Calculated properties

Q: What does HSE06 hybrid DFT give for Ru2W in P63/mmc?
A: The mean density of states in a window of roughly ±0.2 eV centred on E_F is 0.725 states/eV per atom.

Q: What does HSE06 hybrid DFT give for MoV2TiO6 in R3 (+2.4% biaxial (11-20) strain at constant perpendicular cell length) (remark: doubtful)?
A: The calculated E_g is 0.81 eV.

Task: estimate the HSE06 hybrid DFT result for TaIrGe in F-43m.
Answer: calculated E_g 1.62 eV
Measurements on it find a band gap of 1.64 eV (cubic half-Heusler (LiAlSi-type), ceramic, 300 K, UV-vis diffuse reflectance).

Task: estimate the HSE06 hybrid DFT result for GaAuMg2S4 in I-42m.
Answer: calculated smallest direct gap 2.649 eV and m_h* (harmonic average over directions) 1.906 mₑ

Task: estimate the PET-MAD-S 1.6 (machine-learned potential) result for ordered Cu2ZrSe1.5S1.5 in Cm (-1.5% (001) biaxial strain).
Answer: softest optical mode frequency at q = 0 (negative if unstable) -25.81 cm-1

Q: What does MACE-MPA-0 (machine-learned potential) give for ordered BSi1.5Ge0.5P in C2?
A: The longitudinal wave speed c_L in a polycrystal is 7.602 km s⁻¹, the transverse acoustic velocity v_T in polycrystalline form is 4.131 km s⁻¹ and the Θ_D (elastic) is 551.2 K.

Q: What does DFT (PBEsol) give for B2NP in I-42d (at 3 GPa) (remark: without LO-TO splitting)?
A: The highest-frequency Γ mode without LO–TO splitting is 936 cm-1.

Task: estimate the DD-RSH-CAM result for SrGeP2O8 in C2/m.
Answer: calculated smallest direct gap 9.423 eV

Q: What does r2SCAN meta-GGA give for Mn2FeAl3 in P4/mmm (+2.25% shear strain between [001] and [110])?
A: The softest optical mode frequency at q = 0 (negative if unstable) is 149.2 cm-1.

Task: estimate the PET-OMat-S (machine-learned potential) result for delta-Al3Pd2 in P-3m1.
Answer: softest optical mode frequency at q = 0 (negative if unstable) 136.7 cm-1

Q: What does DFT (PBEsol) give for ordered Sn0.2Si0.8C in I-4?
A: The c13 is 129.3 GPa, the c33 is 349.9 GPa, the c44 is 207.8 GPa, the ν (Hill average) is 0.187, the H_V (empirical estimate) is 24.15 GPa and the longitudinal wave speed c_L in a polycrystal is 9.838 km s⁻¹.

Q: What does TM give for CuSnAsSb in R3m?
A: The mean density of states in a window of roughly ±0.2 eV centred on E_F is 0.472 states/eV per atom and the Fermi velocity averaged over the Fermi surface is 5.603 10⁵ m/s.

Task: estimate the HSE06 hybrid DFT result for TiZr2C in P-6m2.
Answer: mean density of states in a window of roughly ±0.2 eV centred on E_F 0.414 states/eV per atom

Task: estimate the HSE06 hybrid DFT result for PbMg3Se4 in I-42m.
Answer: calculated smallest direct gap 2.955 eV

Task: estimate the HSE06 hybrid DFT result for PtFe2 in Fd-3m (remark: doubtful).
Answer: cell volume per atom 13.3 Å³/atom

Q: What does DFT (PBEsol) give for Al5Mo3 in Cmmm?
A: The bulk modulus is 166 GPa.

Q: What does HSE06 hybrid DFT give for Hf2PbSrO6 in Imm2 (uniaxially strained by +1% along [001])?
A: The calculated smallest direct gap is 4.810 eV.

Task: estimate the DFT-LDA result for HfNbCN in R3m.
Answer: mean density of states in a window of roughly ±0.2 eV centred on E_F 0.322 states/eV per atom and Fermi velocity averaged over the Fermi surface 6.876 10⁵ m/s

Q: What does MS-PBEl give for ordered PbSe0.5Te0.5 in P4/nmm?
A: The E_f is -0.41 eV atom⁻¹.

Task: estimate the ωB97X result for GaAl2As2Sb in Imm2 (+2.4% biaxial strain in the (010) plane).
Answer: calculated smallest direct gap 5.591 eV

Q: What does DFT (PBEsol) give for BeCd2Te3 in P3m1 (-2.4% biaxial strain in the (0001) plane) (remark: without LO-TO splitting)?
A: The highest-frequency Γ mode without LO–TO splitting is 475 cm-1.

Q: What does PET-OMAD-S (machine-learned potential) give for SnSSe in I212121?
A: The bulk modulus is 16 GPa.

Q: What does SCAN give for GeMoO4 in I41md (remark: doubtful: it includes the strain energy of another functional's geometry)?
A: The E_f is -1.93 eV atom⁻¹.

Task: estimate the PBEsol+SOC result for Zn3AuPd2 in P4/mmm.
Answer: mean density of states in a window of roughly ±0.2 eV centred on E_F 0.305 states/eV per atom